First-principles data

Hf3SiC (Cmcm, orthorhombic), (130) slab by r2SCAN => electron work function 4.07 eV
Ru4MnHf5 (P4/mmm, tetragonal), (110) slab by r2SCAN => electron work function 4.35 eV
Bi3YO6 (Ia-3, cubic), (110) slab by r2SCAN => specific surface energy 0.39 J/m²
Ga2CuPdLa (P4/nmm, tetragonal) by PBEsol => V/N 18.6 A^3/atom
AlAg7 (P4/mmm, tetragonal), (201) slab, slab: large by the study of adsorption in BEEF-vdW (on RPBE's structures) => Bayesian error estimate for the H2O adsorption energy (BEEF-vdW) 0.25 eV, Bayesian error estimate for the NH3 adsorption energy (BEEF-vdW) 0.26 eV, BEEF-vdW error estimate for the adsorption energy of H2O relative to that of NH3 0.03 eV
Sc3Ni2Si3 (Cmcm) by r2SCAN+rVV10 => V/N 15.5 A^3/atom; vs observed: volume = 15.80 Å³/atom (diffraction)
CuGa2AsTe2 (I-4m2), (001) surface by r2SCAN+rVV10 => specific surface energy 0.54 J/m²
Co3FeMn4 (Immm, orthorhombic) by r2SCAN => V/N 12.1 A^3/atom
westerveldite (iron arsenide) by r2SCAN+rVV10 => V/N 13.7 A^3/atom; vs observed: volume = 13.81 Å³/atom (diffraction)
Ti2Ni-type CoHf2 by r2SCAN => V/N 17.8 A^3/atom
CdRh2Ge (P4/mmm, tetragonal), (103) slab by r2SCAN => electron work function 4.44 eV
ZnNa2Te2 (Ibam, orthorhombic) by r2SCAN => heat of formation -0.90 eV/atom
BiHgTi6 (Pm-3, cubic) by r2SCAN => net spin moment 0.00 μB/atom
HfCuSi2 (P4/nmm), (112) surface by r2SCAN => specific surface energy 1.84 J/m²
TiAl2Ga2O8 (C2/m, monoclinic) by r2SCAN => bulk modulus B 175 GPa
barium iron niobate (Fm-3m, cubic) by r2SCANh => heat of formation -2.90 eV/atom
CoCu6O8 (Fm-3m, cubic) by r2SCAN => maximum local magnetic moment 2.41 μ_B, μ_0M 0.06 T, magnitude of the spin polarisation of the Fermi-level density of states 28 %, E(lowest non-FM order) − E(FM) 101 meV per magnetic atom
Th4NaSe5 (I4/mmm, tetragonal) by r2SCAN => modulus of elasticity in shear 29 GPa, Young's modulus 79 GPa
Cu4LaSi2 (Cmmm, orthorhombic) by r2SCAN => net spin moment 0.00 μB/atom
TbBa2SbO6 (Fm-3m, cubic) by r2SCAN (on a learned potential's structures, which DFT didn't relax again where its forces were small, with any size correction from that potential's own relaxations) => lowest energy barrier for long-range migration of interstitial Cu 1.375 eV
SnBe2SiAs4 (I-4, tetragonal) by r2SCAN+rVV10 => crystal elongation from the Wulff construction 1.05, flatness of the Wulff polyhedron 1, relative area of the most exposed facet family in the Wulff construction 36 %, Wulff-shape surface energy Σγ_hkl A_hkl/ΣA_hkl 1.09 J/m², formation energy at a particle size of 5 nm -0.089 eV/atom, ECS sphericity 0.96
ZnMg4Se5 (R3m, rhombohedral), Cu_Zn defect by the study of a defect (r2SCAN+rVV10, against HSE06's band edges, with one trapped carrier's self-interaction removed) => E_f(defect) at E_F = (E_V + E_C)/2 for the most favorable chemical potentials 0.22 eV
SnSr4O6 (R-3c, rhombohedral) by r2SCAN => net spin moment 0.00 μB/atom
Sn2AgTe3 (Immm, orthorhombic) by r2SCAN+rVV10 => crystallographic density D_x 7.04 g/cm3, energy relative to competing phases 14 meV atom⁻¹, atomization energy per atom 3.16 eV/atom, N(E_F) 0.34 per eV per atom